DFT results

Within GGA-PBEsol, wurtzite manganese mononitride is found to have a volume per atom of 10 Å3/atom.
When SnI2 (C2/m) is measured, the optical gap is 2.57 eV (the direct exciton band, at 13 K, by polarised reflectivity, on a single crystal). tin(II) iodide (SnI$_{2}$) (R$\bar{3}$m) was studied in optB86b-vdW, where its theoretical band gap equals 1.7 eV.
MgCdSSe (P3m1) (+3.6% uniaxial strain along [11-20], other dimensions held) was studied in GGA-PBEsol (remark: without LO-TO splitting), where its highest Γ-point phonon frequency equals 314 cm^-1.
TiNbN$_{2}$ (R$\bar{3}$m) was studied in GGA-PBEsol, where its DOS within ~0.2 eV of E$_{F}$ equals 0.408 states/eV per atom and its mean magnitude of the group velocity on the Fermi surface equals 7.401 10⁵ m/s.
HgS (I4/mmm) was studied in rev-vdW-DF2, where its DOS within ~0.4 eV of E$_{F}$ equals 0.376 states/eV per atom and its ΔE (vs. Cmcm phase) equals -96.45 meV/atom.
TaNb$_{2}$C$_{3}$ (Immm) (+2% equibiaxial strain in (001)) was studied in GGA-PBEsol, where its DOS within ~0.2 eV of E$_{F}$ equals 0.342 states/eV per atom.
CdGaS$_{2}$Cl (P2/m) was studied in r²SCAN, where its volume per atom equals 23 Å3/atom.
Within GGA-PBE, D022 niobium trialuminide (at 1.5 GPa) (remark: doubtful) is found to have a product of resistivity and electron mean free path along the c direction of 62.17 10⁻¹⁶ Ω m².
When RbF (Fm-3m) is measured, the band gap is 10.3 eV. rubidium fluoride (RbF) (F$\bar{4}$3m) was studied in GGA-PBE, where its theoretical lowest direct bandgap equals 4.945 eV.
LaYPt$_{4}$Ga$_{4}$ (P4mm) (at 4 GPa) was studied in GGA-PBE (remark: doubtful), where its DOS at the Fermi level equals 0.590 states/eV per atom.
NiPdCu2In2 (P-6m2) was studied in GGA-PBE, where its DOS within ~0.2 eV of E$_{F}$ equals 0.417 states/eV per atom.
In2ScAlO6 (P4/mmm) was studied in MACE-MPA-0 (machine-learned potential), where its incompressibility equals 136 GPa.